Calculated properties

With PBE0+SOC, we obtain for H1 In1 Sn1 Sr1 (P3m1, trigonal) a mean atomic volume of 24.7 A^3/atom.
Calculations on GeSi6C (P3m1) with HSE06 hybrid DFT yield a theoretical VBM–CBM gap of 0.00 eV.
Calculations on Al1 Ga1 (Cm, monoclinic) with vdW-DF3-opt2 yield a mean atomic volume of 22.4 A^3/atom.
With DFT (PBEsol), we obtain for C1 Co1 Mg1 Ni2 (P4/mmm, tetragonal) a basal-plane resistivity scaling figure of merit (ρ_0λ) of 16.52 10⁻¹⁶ Ω m², a c-axis resistivity–mean free path product of 8.887 10⁻¹⁶ Ω m², a Poisson's ratio (Voigt–Reuss–Hill average) of 0.303, a polycrystalline longitudinal sound velocity of 6.972 km/s, a polycrystalline transverse sound velocity of 3.706 km/s and a Debye temperature Θ_D from the average sound velocity of 561.5 K.
With DFT (PBEsol), we obtain for O3 Ru1 Sr1 (I4/mcm, tetragonal) (+0.5% (110) biaxial strain) a mean atomic volume of 12.0 A^3/atom. In the lab, unstrained O3 Ru1 Sr1 (Pnma) shows a volume of 12.08 Å³/atom (diffraction).
With r2SCAN meta-GGA, we obtain for CSi11 (Pmm2) a Debye temperature Θ_D from the average sound velocity of 695.1 K.
With DFT (PBEsol), we obtain for Ag3 La1 Ni2 (P6/mmm, hexagonal) a bulk modulus B_0 of 116 GPa.
Calculations on Pb2SnSSe2 (P-3m1) with mBJ (remark: doubtful) yield an electron effective mass m* of 0.18 m_e.
Calculations on Br2 Cl1 K3 (P-3m1, trigonal) with HSE06 hybrid DFT yield a theoretical VBM–CBM gap of 5.64 eV.
Calculations on Mg3Y2La (P4/mmm) with r2SCAN meta-GGA yield an elastic stiffness constant C33 of 47.39 GPa, an elastic stiffness constant C44 of 36.07 GPa and a Poisson's ratio (Voigt–Reuss–Hill average) of 0.289.
With r2SCAN meta-GGA, we obtain for NaBiSTe (R3m) a mean atomic volume of 28.3 A^3/atom.
With PET-OMat-S+D3(BJ) (machine-learned potential), we obtain for Al1 Ga1 N2 (Pmmn, orthorhombic) (-1% (100) biaxial strain) an energy relative to the unstrained structure of 3.455 meV per atom and an average of the two in-plane principal stresses (tension taken as positive) of -6.307 GPa.
With rVV10, we obtain for O3 S1 (P21/c, monoclinic) ([001]–[010] shear strain: +4.5%) a theoretical VBM–CBM gap of 4.74 eV.
With DFT (PBEsol), we obtain for Br2 Ca1 Cl2 (P-1, triclinic) an ε_s of 8.9.
With rev-vdW-DF2, we obtain for Au1 H1 S1 (P-1, triclinic) (remark: without LO-TO splitting) an ω_max(Γ) of 4158 cm⁻¹.
With HSE06 hybrid DFT, we obtain for Hf2TaSi6 (C222) an average DOS within approximately ±0.2 eV of the Fermi level of 0.214 states/eV per atom.